Computed values

Fe7Pt8Co in Cmmm by SevenNet-0 (machine-learned potential) → isotropic shear modulus μ (Hill approximation) 59.47 GPa, Hill-averaged Young's modulus 161.5 GPa, ν_H 0.358, aggregate compressional wave velocity V_P 4.224 km/s, transverse wave speed c_T in a polycrystalline solid 1.987 km/s, θ_D from elastic constants 277.2 K
bcc Fe in Im-3m by DFT-LDA → magnetization M 2.17 μB per atom [lab value: saturation moment per atom 2.2 μB (bcc)]
ordered Cd0.5Hg0.5Te in P3m1, +1.5% biaxial strain in the (0001) plane by DFT (PBEsol) (remark: without LO-TO splitting) → top zone-centre optical mode 140 cm-1
HfTiZr2O8 in P-1, +3% biaxial strain in the (001) plane by optB88-vdW → theoretical energy gap 2.47 eV
α-tungstic oxide in P4/ncc by PET-OMat-S (machine-learned potential) (remark: doubtful) → volume per atom 14.3 Å3/atom [lab value: volume 13.74 Å³/atom (diffraction)]
fluorite-type cobalt disilicide in Fm-3m by PBE+SOC → D(E) averaged from about 0.2 eV below to about 0.2 eV above E_F 0.341 states/eV per atom, Fermi velocity averaged over the Fermi surface 7.471 10⁵ m/s
indium(II) telluride (InTe), ultrathin sheet by PBE0@PBE → conduction band minimum below the vacuum level 3.52 eV
CdMn2Te3 in P3m1, +2% uniaxial strain along [0001] by DFT (PBE) → volume per atom 25.7 Å3/atom
ordered Sc0.75In0.25N in P4/mmm, +2% uniaxial strain along [100] by PET-MAD-S 1.6 (machine-learned potential) → lowest q = 0 optical phonon frequency ν_opt (minus sign if imaginary) 126.6 cm-1
ordered Ta0.5Nb0.5N in P-6m2, +2% uniaxial strain along [0001], other dimensions held by optB88-vdW → D(E) averaged from about 0.2 eV below to about 0.2 eV above E_F 0.054 states/eV per atom, strain energy per atom 10.10 meV per atom, uniaxial stress σ (positive in tension) 14.86 GPa
Ni2CuSn in R3m, +2% biaxial strain in the (0001) plane by LDA (VWN) → theoretical energy gap 0.00 eV
Sr2TiSnO6 in I4/m, +1% uniaxial strain along [001] by DFT (PBE) → strain energy per atom 0.815 meV per atom, uniaxial stress σ (positive in tension) 2.135 GPa
Ge3Cd3STe5 in Pmmm by MACE-MPA-0 (machine-learned potential) → lowest q = 0 optical phonon frequency ν_opt (minus sign if imaginary) -159.5 cm-1
AgCu in P4/mmm, -1.5% uniaxial strain along [001] by EAM (force field) → strain energy per atom 0.813 meV per atom, uniaxial stress σ (positive in tension) -1.169 GPa
Ta5Fe2Co3C5 in Pmmn by DFT (PBE) → highest spin magnetic moment among all atomic sites 0.640 μB
Mn3Ir in P63/mmc, +4.5% uniaxial strain along [1-100] by DFT (PBE) → cell length a 5.326 Å, lattice constant c 4.002 Å, volumetric mass density 12.43 g/cm³, mean nearest-neighbour distance 2.453 Å, d_min(Mn–first shell) 2.407 Å, maximum first-shell bond length around manganese 2.883 Å [lab value: unstrained Mn3Ir (L12 (AuCu3 type), Pm-3m): density 11070 kg/m³]